Calculated properties

monoclinic IrCoSi2 in P2_1, monoclinic by MACE-MPA-0 (machine-learned potential) → volume 12.1 Å³/atom
chalcopyrite AgGaS2 in I-42d by r2SCAN+D4 → volume 21.2 Å³/atom; vs experiment: volume 21.30 Å³/atom (diffraction)
monoclinic Nb2Mo3 in C2/m, monoclinic by MACE-MPA-0 (machine-learned potential) → volume 16.6 Å³/atom
rhombohedral ordered InP0.5Sb0.5 in R3m, rhombohedral by PET-OMAD-S (machine-learned potential) → volume 29.8 Å³/atom
triclinic ordered ZnSe0.75Te0.25 in P1, triclinic by LDA → volume 23.0 Å³/atom
YScN2 in P4/mmm by PBE → volume 13.2 Å³/atom
monoclinic ordered W0.5Mo0.5Si2 in C2/m, monoclinic by MACE-MPA-0 (machine-learned potential) → volume 13.5 Å³/atom
monoclinic ordered Sn0.5Ge0.5SSe in Cm, monoclinic by PET-MAD-S 1.6+D3(BJ) (machine-learned potential) → volume 22.9 Å³/atom
Si3C5 in P-43m by optB88-vdW → volume 9.3 Å³/atom
ilmenite-type KSbO3 by MACE-MPA-0 (machine-learned potential) → volume 16.0 Å³/atom; vs experiment: volume 15.11 Å³/atom (diffraction)
rhombohedral Sc4Sb3AsSe8Te4 in R3m, rhombohedral by PET-OMAD-S+D3(BJ) (machine-learned potential) → volume 24.2 Å³/atom
CdZnMoWO8 in P2 by PBEsol → volume 11.7 Å³/atom
K8SbP5 in Amm2 by PBE → volume 32.6 Å³/atom
monoclinic Cu2GeSe3 in Cc, monoclinic by PBE → volume 22.3 Å³/atom; vs experiment: volume 21.48 Å³/atom (293 K, diffraction)
monoclinic ordered Ta0.5Nb1.5VC3 in C2/m, monoclinic by PBEsol → volume 10.3 Å³/atom
K4Mg3NiF12 in Im-3m by r²SCAN → volume 12.6 Å³/atom
lonsdaleite Ge by SevenNet-0 (machine-learned potential) → volume 23.8 Å³/atom; vs experiment: Ge (Fd-3m): volume 22.63 Å³/atom (diffraction)
Pb2Si3Ge5 in I-4m2 by PBEsol → volume 24.9 Å³/atom
rhombohedral RbLaCl4 in R-3m, rhombohedral by PET-OMAD-S (machine-learned potential) → volume 31.0 Å³/atom
hcp Cu in P6_3/mmc, hexagonal by SevenNet-l3i5 (machine-learned potential) → volume 11.8 Å³/atom; vs experiment: Cu (Fm-3m): volume 11.83 Å³/atom (diffraction)
rhombohedral ordered Sn0.5Ge0.25Si0.25 in R3m, rhombohedral by PET-OMAD-S (machine-learned potential) → volume 27.7 Å³/atom
tetragonal ordered Ba0.1Sr0.1Ca0.8 in P4/m, tetragonal by PBEsol → volume 43.3 Å³/atom
vacancy-ordered double perovskite Cs2SnCl6 in Fm-3m, cubic by PET-MAD-S 1.6 (machine-learned potential) → volume 31.9 Å³/atom; vs experiment: volume 30.97 Å³/atom (diffraction)
cubic Nb3Sb in Pm-3n, cubic by PW91 → volume 18.5 Å³/atom; vs experiment: volume 18.19 Å³/atom (diffraction)
trigonal B2PSb in P3m1, trigonal by PBE → volume 14.9 Å³/atom
hexagonal Ru3Ga in P6_3/mmc, hexagonal by MACE-MPA-0 (machine-learned potential) → volume 14.1 Å³/atom
orthorhombic Ta3WMo2 in Amm2, orthorhombic by SevenNet-0 (machine-learned potential) → volume 17.1 Å³/atom
orthorhombic Rb2Pd3Se4 in Fddd, orthorhombic by PET-OMAD-S+D3(BJ) (machine-learned potential) → volume 23.9 Å³/atom
LiAgCl2 in R-3m by PBEsol → volume 18.4 Å³/atom
orthorhombic Ge2ScSb3Se4Te4 in C222, orthorhombic by PET-OMat-S (machine-learned potential) → volume 29.3 Å³/atom
cubic ordered AlAs0.25P0.75 in P-43m, cubic by PBEsol → volume 21.0 Å³/atom
monoclinic YLaSi2O7 in C2, monoclinic by LDA → volume 13.3 Å³/atom